When In2Al3As4Sb (Imm2) is calculated with LAK, the calculated direct gap Eg,dir is 1.006 eV.

When Mg2SnS4 (P-3m1) is calculated with r2SCAN meta-GGA, the directional harmonic mean hole mass ⟨1/mh*⟩⁻¹ is 0.733 mₑ, the GH is 26.21 GPa, the Young's modulus E in the Hill approximation is 67.79 GPa, the elastic modulus C11 is 82.52 GPa and the elastic modulus C12 is 38.52 GPa.

We ran DFT (PBEsol) on PbCuSeF (P4/nmm) (remark: doubtful) and found that its mean high-frequency relative permittivity is 11.75 and its n∞ (orientational average) is 3.428.

We ran r2SCAN meta-GGA on orthorhombic PdSi (external pressure of 4.5 GPa) and found that its V/N is 14.4 A^3/atom. Experimentally, PdSi (Pnma) at ambient pressure has a volume of 14.51 Å³/atom (diffraction).

When BaPtO3 (Cmcm) is calculated with r2SCAN meta-GGA, the shear sound speed (polycrystalline) is 2.667 km/s and the Debye temperature from elastic wave velocities is 370.7 K.

We ran PET-OMat-S (machine-learned potential) on Ta2Pd (I4/mcm) (remark: without LO-TO splitting) and found that its highest optical phonon frequency at Γ is 313 cm-1.

When C5H10N2O6 (P21) (at 8 GPa) is calculated with M06-2X, the calculated energy band gap is 9.49 eV.

We ran DFT (PBEsol) on Y3C2 (R-3m) (at 1 GPa) and found that its V/N is 20.3 A^3/atom.

We ran r2SCAN+D3(BJ) on PO2 (P21/c) (remark: doubtful: two programs disagree under rev-vdW-DF2) and found that its Poisson's ratio (Voigt–Reuss–Hill average) is 0.195.

When monoclinic HfO2 (shear strain of +1.5% between the [010] and [001] directions) is calculated with r2SCAN meta-GGA, the energy difference ΔE with respect to the unstrained lattice is 0.841 meV/atom and the shear stress is 1.575 GPa.

We ran HSE06@PBE on SnSi5C6 (R3) (under uniaxial strain of -3% in the [0001] direction) and found that its calculated direct gap Eg,dir is 3.857 eV.

We ran GW (G0W0 from PBEsol) on KSnAs (P63mc) ((10-10) in-plane biaxial strain of +2%, no out-of-plane cell relaxation) and found that its calculated energy band gap is 0.37 eV. As measured, unstrained KSnAs (P63mc) has an optical gap of 0.65 eV (from a Tauc plot for an indirect gap, at an unstated temperature, by diffuse reflectance).

We ran DFT (PBEsol) on Y3As2 (R-3m) and found that its elastic modulus C33 is 105.9 GPa, its elastic modulus C44 is 17.01 GPa, its Poisson's ratio (Voigt–Reuss–Hill average) is 0.318, its speed of sound (longitudinal, polycrystalline) is 4.204 km/s, its shear sound speed (polycrystalline) is 2.174 km/s and its Debye temperature from elastic wave velocities is 241.8 K.

We ran DFT (PBEsol) on Hf8Ru3Ni (P4/mmm) and found that its B0 is 157 GPa.

We ran PET-MAD-S 1.6 (machine-learned potential) on ordered Ba0.75Sr0.25Po (Pm-3m) and found that its B0 is 31 GPa.

When GeTiO3 (P4mm) (external pressure of 12 GPa) is calculated with r2SCAN meta-GGA, the V/N is 11.2 A^3/atom.

We ran MACE-MPA-0 (machine-learned potential) on Rh6FeIr (P-3m1) and found that its ΔHf is -0.02 eV per atom.

When RuFeP4 (P2/m) (biaxially strained by -1% in the (001) plane) is calculated with B1WC (remark: doubtful: the k-points may have missed a band edge, or a crossing of bands), the calculated direct gap Eg,dir is 1.978 eV.

When Ge2N2O (Cmc21) (-2% uniaxial strain along [010]) is calculated with DFT (PBEsol) (remark: without LO-TO splitting), the highest optical phonon frequency at Γ is 880 cm-1.

When MnAs (Pnma) (at the lattice parameters of MnP) is calculated with DFT (PBEsol), the DOS near EF (about ±0.4 eV) is 0.698 states/eV per atom, the spin polarization ratio near the Fermi energy is -15.69 % and the maximum spin magnetic moment on a single atom is 1.312 Bohr magnetons. Experiment gives unstrained MnAs (NiAs type, P63/mmc) an ordered moment of 3.4 μB (for Mn).

When Ag7Al (P-1) is calculated with PET-MAD-S 1.6 (machine-learned potential), the V/N is 17.1 A^3/atom.

When ordered PtSe0.5S0.5 (P4/mmm) is calculated with DFT (PBEsol), the ΔHf is -0.01 eV per atom.

When LaAlTiO5 (C2/c) (biaxially strained by +3% in the (001) plane) is calculated with HSE06 hybrid DFT, the calculated direct gap Eg,dir is 5.339 eV, the directional harmonic mean hole mass ⟨1/mh*⟩⁻¹ is 3.997 mₑ, the energy difference ΔE with respect to the unstrained lattice is 16.73 meV/atom and the average in-plane stress (tensile positive) is 7.128 GPa.

When B20 CrGe (P213) (external pressure of 3 GPa) is calculated with TASK, the net magnetization is 0.99 Bohr magnetons per atom.